First-principles data

Ca3Zn2O5 [R-3m] by rigid-ion Morse (force field) => G_VRH 57.02 GPa, Young's modulus (Voigt–Reuss–Hill average) 149.9 GPa, elastic constant C11 185.8 GPa, elastic constant C12 113.3 GPa, elastic constant C13 93.66 GPa, elastic constant C33 244.9 GPa
Ruddlesden-Popper Sr2ZrO4 [I4/mmm], at a pressure of 4 GPa by rigid-ion Morse (force field) => G_VRH 65.44 GPa, Young's modulus (Voigt–Reuss–Hill average) 170.2 GPa, elastic constant C11 338.6 GPa, elastic constant C12 55.29 GPa, elastic constant C13 64.25 GPa, elastic constant C33 244.0 GPa
TaWMoN3 [P3m1] by PET-MAD-S 1.6 (machine-learned potential) => G_VRH 103.1 GPa, Young's modulus (Voigt–Reuss–Hill average) 276.1 GPa, elastic constant C11 479.3 GPa, elastic constant C12 184.2 GPa, elastic constant C13 173.6 GPa, elastic constant C33 557.5 GPa
KBiF4 [R-3m] by SevenNet-l3i5 (machine-learned potential) => G_VRH 20.64 GPa, Young's modulus (Voigt–Reuss–Hill average) 53.17 GPa, elastic constant C11 80.40 GPa, elastic constant C12 40.82 GPa, elastic constant C13 21.06 GPa, elastic constant C33 59.74 GPa
In7N2P3As2 [Imm2] by PET-OMat-S (machine-learned potential) => G_VRH 31.40 GPa, Young's modulus (Voigt–Reuss–Hill average) 81.17 GPa, Voigt-Reuss-Hill Poisson ratio ν_VRH 0.293, calculated Vickers hardness (empirical relation) 4.741 GPa, longitudinal wave velocity of the polycrystalline aggregate 4.478 km/s, v_t (polycrystal) 2.424 km/s
InAlPSb [R3m], in the InGaPSb lattice by PBE => G_VRH 29.25 GPa, Young's modulus (Voigt–Reuss–Hill average) 74.19 GPa, elastic constant C11 98.30 GPa, elastic constant C12 33.75 GPa, elastic constant C13 27.36 GPa, elastic constant C33 106.4 GPa
AlBN2 [P3m1] by PBE => G_VRH 142.8 GPa, Young's modulus (Voigt–Reuss–Hill average) 358.5 GPa, elastic constant C11 426.3 GPa, elastic constant C12 167.8 GPa, elastic constant C13 92.23 GPa
wurtzite GaN [P63mc] by GFN1-xTB (tight binding) => G_VRH 52.92 GPa, Young's modulus (Voigt–Reuss–Hill average) 134.5 GPa, elastic constant C11 175.8 GPa, elastic constant C12 64.52 GPa, elastic constant C13 49.44 GPa, elastic constant C33 201.1 GPa [measured: shear modulus 120 GPa (isotropic average), Young's modulus 323 GPa (single crystal, 298 K), C11 390 GPa (single crystal, 300 K), C12 145 GPa (single crystal, 300 K), C13 106 GPa (wurtzite), C33 390 GPa (wurtzite, 298 K)]